Simulation summary

formula; space group; experiment; method; remark; result
tetragonal lithium zinc indium telluride LiZn2InTe4; I-42m; -; r²SCAN+rVV10; -; "modulus of rigidity (G) 17 GPa; modulus of elasticity in tension 45 GPa"
EuCo5; P6/mmm; -; r2SCAN; -; enthalpy of formation 0.04 eV per atom
hexagonal rubidium tantalum tungsten nitride RbTa2W2N5; P-6m2; -; r2SCAN; -; enthalpy of formation -0.80 eV per atom
AuTiTe4; P21/m; -; r²SCAN+D4; -; total magnetic moment per atom 0.00 μB per atom
KCr22S36; P-1; -; r2SCAN; the magnetic order is undecided; total magnetic moment per atom 0.93 μB per atom
orthorhombic strontium iridium oxide SrIrO3; Pnma; bulk modulus = 187.1 GPa; r2SCAN; -; incompressibility 82 GPa
orthorhombic niobium vanadium oxide NbV2O6 (010) surface; Pmn2_1; -; r2SCAN; -; E_vac − E_F 5.48 eV
hexagonal titanium vanadium silicide Ti3V2Si3; P6_3/mcm; -; r2SCAN; -; "density 4.79 g cm⁻³; energy relative to competing phases -33 meV per atom; N(E_F) 0.44 per eV per atom"